Relaxed structures from a DFT study of Ga on Cd's site in CdTe (F-43m)

They can include metastable forms and reference structures, such as a clean host or a free molecule. Learned potentials proposed many of the starting structures, and made any amorphous part.

A periodic cell (Cd26GaTe27, net moment 1 μB), relaxed in HSE06:
54
Lattice="9.7754 0 -9.7754 0 9.7754 -9.7754 9.7754 9.7754 0" pbc="T T T"
Cd 16.29 16.298 -19.531
Te 11.337 11.37 -17.998
Te 14.649 14.638 -17.926
Te 17.892 17.927 -17.879
Cd 9.769 6.521 -16.271
Cd 13.004 9.805 -16.322
Cd 16.288 13.035 -16.289
Te 11.405 8.152 -14.665
Te 8.141 11.408 -14.655
Te 14.662 11.382 -14.667
Te 11.403 14.636 -14.684
Te 17.92 14.642 -14.653
Te 14.663 17.896 -14.665
Cd 6.522 6.514 -13.03
Cd 13.047 6.539 -13.035
Cd 9.774 9.784 -13.032
Cd 16.32 9.798 -13.009
Cd 13.039 13.033 -13.041
Cd 9.808 16.297 -13.039
Te 11.407 4.899 -11.41
Te 8.141 8.143 -11.409
Te 14.675 8.151 -11.396
Te 4.897 11.41 -11.402
Te 11.405 11.402 -11.406
Te 17.972 11.388 -11.354
Te 14.669 14.645 -11.409
Te 8.161 14.682 -11.395
Te 11.453 17.928 -11.431
Cd 6.52 3.262 -9.769
Cd 13.013 3.255 -9.783
Cd 3.276 6.519 -9.777
Cd 9.776 6.531 -9.777
Cd 6.519 9.783 -9.773
Cd 13.031 9.781 -9.774
Cd 9.777 13.04 -9.773
Ga 9.761 19.447 -9.789
Te 8.138 4.899 -8.15
Te 11.395 14.676 -8.151
Te 11.406 8.139 -8.144
Te 4.883 8.152 -8.145
Te 8.147 11.401 -8.144
Te 14.653 11.406 -8.147
Cd 6.484 0.024 -6.486
Cd 3.251 3.28 -6.523
Cd 9.757 3.257 -6.537
Cd 6.518 6.539 -6.506
Cd 13.033 6.512 -6.522
Cd 9.777 9.78 -6.516
Te 4.89 4.887 -4.888
Te 8.157 8.146 -4.875
Te 11.409 11.402 -4.895
Cd 3.298 0.023 -3.284
Cd 0.015 3.26 -3.252
Cd 6.53 3.285 -3.244

A periodic cell (Cd26GaTe27, charge +1), relaxed in DD-RSH-CAM:
54
Lattice="9.7754 0 -9.7754 0 9.7754 -9.7754 9.7754 9.7754 0" pbc="T T T"
Te 11.306 11.306 -18.016
Te 18.017 18.009 -18.017
Te 14.668 14.66 -17.929
Te 11.402 8.149 -14.654
Te 8.15 11.395 -14.656
Te 14.666 11.394 -14.662
Te 11.401 14.656 -14.666
Te 17.928 14.658 -14.663
Te 14.663 17.925 -14.664
Cd 6.516 6.522 -13.034
Cd 9.776 9.782 -13.013
Cd 13.035 13.036 -13.03
Te 11.396 4.891 -11.399
Te 8.138 8.142 -11.409
Te 14.654 8.146 -11.401
Te 4.892 11.4 -11.393
Te 11.404 11.404 -11.404
Te 8.152 14.652 -11.402
Te 14.658 14.662 -11.398
Te 18.016 11.301 -11.313
Te 11.313 18.013 -11.31
Cd 6.519 3.262 -9.753
Cd 9.773 6.547 -9.775
Cd 6.533 9.782 -9.771
Cd 13.016 9.781 -9.773
Cd 9.775 13.027 -9.771
Ga 9.775 19.549 -9.775
Cd 3.256 6.53 -9.739
Te 8.148 4.89 -8.156
Te 14.657 11.397 -8.155
Te 4.895 8.149 -8.143
Te 11.406 8.139 -8.142
Te 8.146 11.4 -8.143
Te 11.399 14.655 -8.147
Cd 6.519 0.036 -6.52
Cd 3.263 3.266 -6.514
Cd 9.74 3.265 -6.518
Cd 0.03 6.528 -6.514
Cd 6.515 6.515 -6.51
Cd 13.038 6.523 -6.517
Cd 3.253 9.759 -6.518
Cd 9.773 9.777 -6.528
Cd 6.522 13.038 -6.518
Te 4.887 4.879 -4.887
Te 8.152 8.139 -4.89
Te 11.399 11.394 -4.895
Cd 3.264 0.041 -3.256
Cd 0.032 3.26 -3.256
Cd 6.514 3.266 -3.258
Cd 3.264 6.514 -3.262
Cd 9.76 6.523 -3.252
Cd 6.522 9.749 -3.254
Cd 3.253 3.267 -0.024
Cd 6.524 6.527 -0.03

A periodic cell (Cd26GaTe27, charge -1), relaxed in DD-RSH-CAM:
54
Lattice="9.7754 0 -9.7754 0 9.7754 -9.7754 9.7754 9.7754 0" pbc="T T T"
Cd 12.878 12.889 -19.457
Cd 16.241 16.261 -19.414
Te 11.12 11.119 -18.217
Te 14.583 14.565 -17.916
Te 17.891 17.941 -17.85
Cd 9.881 12.89 -16.456
Cd 12.887 9.898 -16.446
Cd 9.762 6.558 -16.262
Cd 16.287 13.039 -16.266
Cd 13.061 16.297 -16.275
Cd 6.537 9.817 -16.226
Te 11.42 14.567 -14.75
Te 11.436 8.176 -14.665
Te 14.614 11.364 -14.718
Te 8.18 11.463 -14.64
Te 17.94 14.639 -14.641
Te 14.691 17.913 -14.639
Cd 9.925 16.266 -13.092
Cd 9.798 3.272 -12.977
Cd 6.549 6.515 -13.008
Cd 13.067 6.587 -13.002
Cd 3.325 9.811 -13.014
Cd 9.795 9.802 -13.034
Cd 16.323 9.926 -13.012
Cd 13.067 13.041 -13.044
Cd 6.563 13.101 -12.991
Te 11.455 4.907 -11.384
Te 8.17 8.16 -11.386
Te 14.715 8.182 -11.365
Te 11.426 11.42 -11.385
Te 4.917 11.459 -11.376
Te 14.691 14.641 -11.39
Te 8.188 14.726 -11.372
Te 11.479 17.942 -11.429
Te 18.022 11.408 -11.302
Cd 6.574 3.275 -9.752
Cd 9.798 6.52 -9.758
Cd 3.297 6.558 -9.79
Cd 6.525 9.801 -9.759
Cd 9.801 13.074 -9.758
Cd 13.069 9.812 -9.744
Te 8.174 4.908 -8.098
Te 4.895 8.176 -8.117
Te 11.429 8.16 -8.129
Te 8.174 11.42 -8.131
Te 14.683 11.441 -8.104
Te 11.423 14.712 -8.132
Cd 3.278 3.327 -6.496
Cd 6.555 6.586 -6.483
Cd 9.816 9.813 -6.489
Te 4.92 4.935 -4.858
Te 11.45 11.439 -4.865
Te 8.196 8.184 -4.842
Ga 8.65 8.554 -1.124

A periodic cell (Cd26GaTe27, net moment 1 μB), relaxed in DD-RSH-CAM:
54
Lattice="9.7754 0 -9.7754 0 9.7754 -9.7754 9.7754 9.7754 0" pbc="T T T"
Cd 16.29 16.298 -19.531
Te 11.337 11.37 -17.998
Te 14.649 14.638 -17.926
Te 17.892 17.927 -17.879
Cd 9.769 6.521 -16.271
Cd 13.004 9.805 -16.322
Cd 16.288 13.035 -16.289
Te 11.405 8.152 -14.665
Te 8.141 11.408 -14.655
Te 14.662 11.382 -14.667
Te 11.403 14.636 -14.684
Te 17.92 14.642 -14.653
Te 14.663 17.896 -14.665
Cd 6.522 6.514 -13.03
Cd 13.047 6.539 -13.035
Cd 9.774 9.784 -13.032
Cd 16.32 9.798 -13.009
Cd 13.039 13.033 -13.041
Cd 9.808 16.297 -13.039
Te 11.407 4.899 -11.41
Te 8.141 8.143 -11.409
Te 14.675 8.151 -11.396
Te 4.897 11.41 -11.402
Te 11.405 11.402 -11.406
Te 17.972 11.388 -11.354
Te 14.669 14.645 -11.409
Te 8.161 14.682 -11.395
Te 11.453 17.928 -11.431
Cd 6.52 3.262 -9.769
Cd 13.013 3.255 -9.783
Cd 3.276 6.519 -9.777
Cd 9.776 6.531 -9.777
Cd 6.519 9.783 -9.773
Cd 13.031 9.781 -9.774
Cd 9.777 13.04 -9.773
Ga 9.761 19.447 -9.789
Te 8.138 4.899 -8.15
Te 11.395 14.676 -8.151
Te 11.406 8.139 -8.144
Te 4.883 8.152 -8.145
Te 8.147 11.401 -8.144
Te 14.653 11.406 -8.147
Cd 6.484 0.024 -6.486
Cd 3.251 3.28 -6.523
Cd 9.757 3.257 -6.537
Cd 6.518 6.539 -6.506
Cd 13.033 6.512 -6.522
Cd 9.777 9.78 -6.516
Te 4.89 4.887 -4.888
Te 8.157 8.146 -4.875
Te 11.409 11.402 -4.895
Cd 3.298 0.023 -3.284
Cd 0.015 3.26 -3.252
Cd 6.53 3.285 -3.244
